Pb3ZrF10 (Cmcm): calculated and measured properties

### Volume
| source | value | notes |
|---|---|---|
| DFT-r2SCAN | 14.43 Å³/atom | calculated |
| PBE0 | 14.69 Å³/atom | calculated |
| measured | 14.49 Å³/atom | diffraction |